{"compound": "ZrCoRhSn", "space_group": "F-43m", "method": "r2SCAN", "volume [A^3/atom]": 16.5}
{"compound": "Sc3AgAl2", "space_group": "P4/mmm", "method": "r2SCAN", "volume [A^3/atom]": 19.6}
{"compound": "CaRhIn4", "space_group": "Cmcm", "method": "r2SCAN", "volume [A^3/atom]": 23.2}
{"compound": "La3Cu2Zn2Si4", "space_group": "Immm", "method": "r2SCAN", "volume [A^3/atom]": 19.9}
{"compound": "La2BC2", "space_group": "C2/m", "method": "r2SCAN", "volume [A^3/atom]": 17.3}
{"compound": "TlAc2OsO8", "space_group": "P-1", "method": "r2SCAN", "volume [A^3/atom]": 15.3}
{"compound": "C12OBr10", "space_group": "P-1", "method": "r²SCAN+rVV10", "volume [A^3/atom]": 20.1, "expt.": "volume 20.59 Å³/atom (100 K, diffraction)"}
{"compound": "InAl5", "space_group": "P4/mmm", "method": "r2SCAN", "volume [A^3/atom]": 17.6}
{"compound": "ScCo3Ga2", "space_group": "P6/mmm", "method": "r2SCAN", "volume [A^3/atom]": 14.0}
{"compound": "Ca2ScPd4Sn3", "space_group": "P-4m2", "method": "r2SCAN", "volume [A^3/atom]": 22.2}
{"compound": "BaSrMgAg", "space_group": "F-43m", "method": "r2SCAN", "volume [A^3/atom]": 35.5}
{"compound": "wolframite-type MnWO4", "method": "r²SCAN+U", "volume [A^3/atom]": 11.6, "expt.": "volume 11.50 Å³/atom (diffraction)"}
{"compound": "Ca2AgAl6", "space_group": "C2/m", "method": "r2SCAN", "volume [A^3/atom]": 20.2}
{"compound": "LaPt3Ge2", "space_group": "P6_3/mmc", "method": "r2SCAN", "volume [A^3/atom]": 18.8}
{"compound": "CsMnICl6", "space_group": "C2", "method": "r²SCAN+U+rVV10", "volume [A^3/atom]": 31.4}
{"compound": "Fe2PdSe4", "space_group": "C2/m", "method": "r2SCAN", "volume [A^3/atom]": 19.1}
{"compound": "La2YCo", "space_group": "Pnma", "method": "r2SCAN", "volume [A^3/atom]": 28.9}
{"compound": "ScMg2Pt3", "space_group": "P4/mmm", "method": "r2SCAN", "volume [A^3/atom]": 16.3}
{"compound": "CsAu3Si", "space_group": "C2/m", "method": "r2SCAN", "volume [A^3/atom]": 26.7}
{"compound": "YSc4Se6", "space_group": "Cmcm", "method": "r2SCAN", "volume [A^3/atom]": 22.1}
{"compound": "Li2GeMo3O8", "space_group": "P6_3mc", "method": "r²SCAN+U", "volume [A^3/atom]": 10.2, "expt.": "volume 10.13 Å³/atom (293 K, diffraction)"}
{"compound": "YCu3Ni4O12", "space_group": "Im-3", "method": "r²SCAN+U", "volume [A^3/atom]": 9.3}
{"compound": "Ag3Au2Ga", "space_group": "Pmm2", "method": "r2SCAN", "volume [A^3/atom]": 17.3}
{"compound": "Sr2PbBiP", "space_group": "P2_1/m", "method": "r²SCAN+rVV10", "volume [A^3/atom]": 35.3}
{"compound": "Ti5Al2C2N", "space_group": "R-3m", "method": "r2SCAN", "volume [A^3/atom]": 12.9}
{"compound": "CoRhGe", "space_group": "P4/nmm", "method": "r2SCAN", "volume [A^3/atom]": 13.3}
{"compound": "NdMnSi", "space_group": "P4/nmm", "method": "r2SCAN", "volume [A^3/atom]": 21.0}
{"compound": "PbLa2I2", "space_group": "P-3m1", "method": "r²SCAN+rVV10", "volume [A^3/atom]": 40.6}
{"compound": "CsNaPuCl6", "space_group": "P-31c", "method": "r²SCAN+rVV10", "volume [A^3/atom]": 35.5}
{"compound": "K4(Se2)(SeH)2", "space_group": "C2/m", "method": "r²SCAN+rVV10", "volume [A^3/atom]": 28.0}
{"compound": "KGaAl2I8", "space_group": "P-3", "method": "r²SCAN+rVV10", "volume [A^3/atom]": 41.5}
{"compound": "Cs2Pb2Si2O7", "space_group": "P-3m1", "method": "r2SCAN", "volume [A^3/atom]": 18.8}